Li3VO4 [Pmn21], +0.8% uniaxial strain along [010] by GGA-PBEsol → calculated band gap 3.87 eV; vs expt.: unstrained Li3VO4 (Pmn21): optical gap = 3.87 eV (single crystal, UV-visible transmission edge)
GaAl2InO6 [R3], +2.25% shear strain between [1-100] and [0001] by HSE06@PBE → calculated band gap 4.92 eV
Ga<sub>2</sub>AlP<sub>2</sub>N [P3m1], -1.5% biaxial strain parallel to (11-20), zero out-of-plane strain by PBE+D3(BJ) → calculated band gap 0.00 eV
TiSF<sub>2</sub> [P4/mmm] by WC → calculated band gap 0.15 eV
InGaO<sub>3</sub> [R-3], -1.6% [1-100] uniaxial strain by HSE → calculated band gap 3.14 eV; vs expt.: unstrained InGaO3 (β-Ga2O3 type, C2/m): band gap = 3.3 eV (approximate)
CsSnClIBr [P4/mmm], -1.2% [100] uniaxial strain by GGA-PBEsol (remark: doubtful: the gap is so narrow that the bands may be crossed or inverted) → calculated band gap 0.09 eV
Tl<sub>3</sub>BiF<sub>6</sub> [Fm-3m], under an applied pressure of 0.5 GPa by PBE0 → calculated band gap 3.36 eV
K<sub>3</sub>P [P6<sub>3</sub>/mmc], at the lattice parameters of K<sub>3</sub>As by HSE06@PBE → calculated band gap 0.69 eV
theta-Al<sub>2</sub>O<sub>3</sub> by PBE0@PBE → calculated band gap 7.00 eV; vs expt.: band gap = 7.4 eV (θ)
MoSi2-type Hf2Cu [I4/mmm], -1.2% uniaxial strain along [001] by GGA-PBEsol → calculated band gap 0.00 eV
GeSi<sub>3</sub>O<sub>8</sub> [C2/m], +2% biaxial strain parallel to (100), zero out-of-plane strain by HSE06@PBE → calculated band gap 5.28 eV
GaAlN2 [P3m1] by PW91 → calculated band gap 2.64 eV
Mg<sub>3</sub>Cu<sub>5</sub>O<sub>8</sub> [Pm] by GGA-PBE → calculated band gap 0.00 eV
orthorhombic perovskite CdSnO<sub>3</sub> by GGA-PBE → calculated band gap 0.44 eV; vs expt.: band gap = 3.0 eV (powder)
In<sub>3</sub>AlP<sub>2</sub>As<sub>2</sub> [Cm], +4.5% biaxial strain parallel to (100), zero out-of-plane strain by HSE06@PBE → calculated band gap 0.52 eV
TaWCN [P3m1] by rev-vdW-DF2 → calculated band gap 0.00 eV